Formula; Space group; System; Method; Calculated energy band gap [eV]; observed
tetragonal KLaTi2O6; #123; -; TPSS; 1.95; -
SnGe7Se8; Cm; +2% uniaxial strain along [100]; HSE06@PBE; 1.28; -
realgar (AsS); P21/c; -; HSE06@PBE; 2.21; band gap = 2.4 eV (α-realgar)
Ti2SO; Imm2; -; PBE; 0.00; -
orthorhombic tridymite (SiO2); #20; +2% (001) biaxial strain; HSE06@PBE; 7.33; unstrained SiO2 (quartz, P3121): band gap = 9.0 eV (approximate)
trigonal MgZnO2; #156; -2.25% (0001) biaxial strain; WC; 1.68; Mg0.5Zn0.5O (alloy): band gap = 4.5 eV (film)
cubic HgSO4; #216; 6 GPa; PBE+SOC; 2.71; HgSO4 (Pmn21) at ambient pressure: band gap = 4.13 eV (298 K, UV-Vis-NIR transmittance)
hexagonal WMoTe4; #187; -; GW (G0W0@PBEsol); 1.01; -